DFT results

Sn₆Ge₈Si₃C₃ (Pm, No. 6) by SevenNet-0 (machine-learned potential) → cell volume per atom 22.1 Å3/atom
TaS₂ (R-3m, No. 166), two-dimensional crystal, thickness of 2 layers by PBE+D3(BJ) → WF 5.10 eV; vs expt.: TaS2 (P63/mmc): work function 5.6 eV
ordered Cd₀.₅Hg₀.₅Te (P-4m2, No. 115) by PBEsol+D3 (remark: doubtful: it includes the strain energy of another functional's geometry) → mixing enthalpy with respect to F-43m CdTe and F-43m HgTe 5.128 meV atom⁻¹
TiWSi₂ (Imm2, No. 44), (100)-oriented surface, 6.2 Å thick film by DFT-PBEsol → calculated E_gap 0.00 eV
CsCl-type HgLi (Pm-3m, No. 221), (110)-oriented surface, 11.5 Å thick film by DFT (LDA) → specific surface energy 0.73 J/m^2
HfRh3 (Pm-3m), (111) surface, 9.0 Å film by DFT-PBEsol → average DOS within approximately ±0.2 eV of the Fermi level 1.025 states/eV per atom
GeAsSe, neutral Se-on-Ge antisite (SeGe) (site 1 of 2) in a sheet, 24-atom supercell by HSE06@PBE → calculated largest spacing between adjacent energy levels near the Fermi level 1.506 eV, calculated HOMO-LUMO energy gap ΔEHL 1.506 eV
LiMg2Pt (Fm-3m), (110) surface, 6.8 Å film by DFT (r2SCAN) → calculated E_gap 0.00 eV